Computed values

| Formula | Functional | Volume [A^3/atom] | measured |
|---|---|---|---|
| α-Sr2VO4 | MACE-MPA-0 (machine-learned potential) | 13.7 | volume 13.22 Å³/atom (diffraction) |